First-principles data

NbTaLi2S6 (space group R3), (0001) plane strained biaxially by +2% / HSE06@PBE / calculated minimum direct band gap 1.900 eV
ordered WS1.5Se0.5 (space group P3m1) / vdW-DF-cx (remark: doubtful: it includes the strain energy of another functional's geometry) / formation enthalpy -0.7 eV per atom
tungsten ditelluride (WTe2), two-dimensional crystal / DFT (PBEsol) / average in-plane Young's modulus Y_2D 95.04 N/m
CrYSi2O7 (space group Cmme) / PBE+U / average volume per atom 11 Å3/atom
pentlandite nonacobalt octasulfide, -1% axial strain in the [001] direction / PET-OMat-S (machine-learned potential) / average volume per atom 14 Å3/atom; vs lab value: unstrained Co9S8 (Fm-3m): volume 14.39 Å³/atom (diffraction)
rhombohedral Sb (space group R-3m), -0.5% biaxial strain in the (0001) plane / PET-MAD-S 1.6 (machine-learned potential) / strain energy 0.336 meV atom⁻¹ / average in-plane stress (tensile positive) -0.333 GPa
FeCdSe2 (space group Cm), +3% shear, axes [001] and [010] / DFT (PBEsol) / largest atomic spin magnetic moment 2.960 μ_B / strain energy 0.857 meV atom⁻¹ / shearing stress 0.413 GPa
In4Cu (space group I4/mmm), -3% axial strain in the [100] direction / PET-OMAD-S (machine-learned potential) / average volume per atom 22 Å3/atom
SrCaTi2O6 (space group I-42m), -0.8% biaxial strain in the (001) plane / rigid-ion Morse (force field) / average volume per atom 12 Å3/atom
AlCu6Ge (space group Pmm2) / DFT (PBE) / N(E) within ~0.2 eV of E_F 0.276 states/eV per atom
NiHf6Sb2 (space group P-62m), (0001) plane strained biaxially by -0.5% / PET-OMat-S (machine-learned potential) / average volume per atom 21 Å3/atom
Ni3Ru (space group Pmmn) / DFT (PBEsol) / average volume per atom 11 Å3/atom
In2GeSiO7 (space group Cm), (010) plane strained biaxially by +2.4% / SCAN / effective mass of electrons 0.29 m_0
ordered Ta1.5Nb0.5O5 (space group Amm2), +1.5% [100] uniaxial strain, lateral dimensions fixed / DFT (PBEsol) / effective mass of electrons 0.82 m_0
SiGe (space group R3m), +1% biaxial strain in the (11-20) plane, other dimensions held / r2SCAN meta-GGA (remark: doubtful) / effective mass of electrons 0.28 m_0
W3TiCN3 (space group P3m1) / PET-OMat-S (machine-learned potential) / wavenumber of the lowest-lying optical phonon at the Brillouin zone centre (negative if imaginary) 73.88 cm-1